DFT results

When PbS (Fm-3m) is measured, the shear modulus is 27.9 GPa (isotropic average of measured elastic constants), the Young's modulus is 68.95 GPa (polycrystal, resonant ultrasound spectroscopy) and the Poisson's ratio is 0.276 (isotropic average of measured elastic constants). PbS in I4/mmm was studied in DFT (LDA), where its shear modulus (Hill average) equals 37.19 GPa, its Young's modulus (Hill average) equals 93.76 GPa and its Poisson's ratio (Hill average) equals 0.260.

monoclinic Ca2MoO6Sc in C2/m was studied in MACE-MPA-0 (machine-learned potential), where its shear modulus (Hill average) equals 70.27 GPa, its Young's modulus (Hill average) equals 182.1 GPa, its Poisson's ratio (Hill average) equals 0.295, its longitudinal speed of sound in a polycrystal equals 7.623 km/s, its transverse speed of sound in a polycrystal equals 4.108 km/s and its elastic Debye temperature equals 586.1 K.